{"compound": "BaHfO6SrTi", "space_group": "F-43m", "method": "DFT-PBE", "static dielectric constant": 137.1}
{"compound": "N2W", "space_group": "Fd-3m", "system": "+4.5% strain along the [001] axis, no transverse cell relaxation", "method": "DFT-PBE", "remark": "doubtful", "static dielectric constant": 45.8}
{"compound": "cubic perovskite F3KZn", "space_group": "Pm-3m", "method": "DFT-PBE", "static dielectric constant": 10.1, "expt.": "static permittivity 8.6 (single crystal, infrared reflectivity at room temperature)"}
{"compound": "Al2MgO4 spinel", "space_group": "Fd-3m", "system": "-0.5% (001) biaxial strain", "method": "DFT-PBEsol", "static dielectric constant": 8.1, "expt.": "unstrained Al2MgO4 (spinel, Fd-3m): static permittivity 8.4"}
{"compound": "1T-HfS2", "system": "+2% strain along the [1-100] axis, no transverse cell relaxation", "method": "r²SCAN+D3(BJ)-ATM", "static dielectric constant": 25.7, "expt.": "unstrained HfS2 (CdI2 type, P-3m1): static permittivity 23.1 (in the basal plane, 298 K, from oscillator fit to reflectance, infrared reflectance)"}
{"compound": "CaF2", "space_group": "Fm-3m", "system": "[001]–[110] shear strain: +4.5%", "method": "revPBE", "static dielectric constant": 10.0, "expt.": "CaF2 (Fm-3m): static permittivity 6.8 (at 300 K, by the method of substitution, on single crystals)"}
{"compound": "B1 HNa", "system": "+2% biaxial (001) strain at constant perpendicular cell length", "method": "DFT (LDA)", "static dielectric constant": 9.8}
{"compound": "α-quartz SiO2", "space_group": "P3221", "system": "+3% biaxial strain in the (0001) plane", "method": "PBEsol+D3(BJ)-ATM", "static dielectric constant": 4.7, "expt.": "unstrained SiO2 (quartz, P3121): static permittivity 4.5 (at 1.8 GHz)"}
{"compound": "KIF4", "space_group": "I4/mcm", "method": "DFT-PBEsol", "static dielectric constant": 5.9}
{"compound": "rutile-type O2Zr", "space_group": "P42/mnm", "system": "+0.5% (001) biaxial strain", "method": "DFT-PBEsol", "static dielectric constant": 36.2, "expt.": "unstrained O2Zr (tetragonal, P42/nmc): static permittivity 26 (ceramic, 298 K, at 100 kHz)"}
{"compound": "Ga2LaO6Y", "space_group": "P-3m1", "method": "DFT-PBE", "static dielectric constant": 23.7}
{"compound": "Ba2ClCuO2", "space_group": "R-3m", "system": "-1% (0001) biaxial strain", "method": "DFT-PBEsol", "static dielectric constant": 8.7}